First-principles data

NiAs-type BaO in P63/mmc, #194 / DFT-PBEsol / incompressibility: 77 GPa; vs experimental value: BaO (Fm-3m): bulk modulus = 74.06 GPa (298 K, isothermal)
H8Co3P2O12 in P21/c, #14 / CHGNet 0.3.0 (machine-learned potential) / incompressibility: 17 GPa
Co-Al-Ni-Cu compound CoAl4Ni2Cu in P4mm, #99 / DFT-r2SCAN / incompressibility: 165 GPa
Ti-Ru-Rh compound Ti6RuRh in I4/mmm, #139, in the Zr6RuRh lattice / DFT-HSE06 / incompressibility: 48 GPa
B4P3Bi in Amm2 / SevenNet-l3i5 (machine-learned potential) / incompressibility: 133 GPa
Mn-Co-Ni compound Mn2CoNi9 in P4/mmm, #123 / MEAM (force field) / incompressibility: 182 GPa
Co-Pd-Fe compound Co4PdFe in Pmm2, #25 / DFT (LDA) / incompressibility: 245 GPa
Cu-Ir compound Cu5Ir in Cmmm, #65 / PET-OMat-S (machine-learned potential) / incompressibility: 171 GPa
ordered Mg0.2Hg0.8S0.8Se0.2 in Imm2, #44 / PET-MAD-S 1.6 (machine-learned potential) / incompressibility: 53 GPa
Cr3Rh13 in Amm2 / PET-OMat-S (machine-learned potential) / incompressibility: 206 GPa
Pt-Pd-Ni compound Pt4PdNi7 in P-1, #2 / PET-OMat-S (machine-learned potential) / incompressibility: 204 GPa
Ir2B3 (iridium boride) in P63/mmc, #194 / DFT-HSE06 / incompressibility: 315 GPa
Hg2Mg2S3Te in Cm / SevenNet-l3i5 (machine-learned potential) / incompressibility: 44 GPa
IrCo2NiGa4 in R-3m / DFT-PBEsol / incompressibility: 199 GPa
LaBiCu2O4 (lanthanum bismuth copper oxide) in P-3m1, #164 / WC / incompressibility: 109 GPa
SrMoWS6 (strontium molybdenum tungsten sulfide) in C2/c, #15 / PET-OMAD-S (machine-learned potential) / incompressibility: 53 GPa
Ta-Ti-Co-Mo compound TaTiCo4Mo2 in P-4m2, #115 / PET-OMat-S (machine-learned potential) / incompressibility: 189 GPa
ordered ZnSe0.2Te0.8 in I-4, #82 / PET-MAD-S 1.6 (machine-learned potential) / incompressibility: 49 GPa
ordered Sr0.5Ca0.5Bi2O4 in Cm, #8 / MACE-MPA-0+D3(BJ) (machine-learned potential) / incompressibility: 33 GPa
Ti4C2TeSe in P-6m2 / DFT-r2SCAN / incompressibility: 159 GPa
MoPt3Si2 (molybdenum platinum silicide) in P4/mmm, #123 / DFT-r2SCAN / incompressibility: 238 GPa
W-Ru compound W2Ru in P-3m1, #164 / MACE-MPA-0 (machine-learned potential) / incompressibility: 294 GPa
V4WCr3N4 in Amm2 / DFT-PBEsol / incompressibility: 312 GPa
Zn2Pd6B (zinc palladium boride) in Fm-3m, #225, in the Mg2Pd6B lattice / PET-MAD-S 1.6 (machine-learned potential) / incompressibility: 125 GPa
Pd3Zn2In in P4/mmm / PET-MAD-S 1.6 (machine-learned potential) / incompressibility: 125 GPa
B5P2As2Sb in R3m, #160 / PET-OMAD-S (machine-learned potential) / incompressibility: 136 GPa
LiPd2Sb in Fm-3m / DFT-r2SCAN / incompressibility: 116 GPa
Hg2Cd3Se3Te2 in Cm / MACE-MPA-0 (machine-learned potential) / incompressibility: 36 GPa
LaAgSb (lanthanum silver antimonide) in P63/mmc, #194 / DFT-PBEsol / incompressibility: 69 GPa
γ-GeSe in P63mc, #186 / rev-vdW-DF2 / incompressibility: 31 GPa; vs experimental value: GeSe (Pnma): bulk modulus = 37.9 GPa
C7H4Cl2Se in P21/m, #11 / rVV10 / incompressibility: 14 GPa
Hf-Zr-Zn compound HfZr4Zn in P4/mmm, #123 / PET-OMat-S (machine-learned potential) / incompressibility: 90 GPa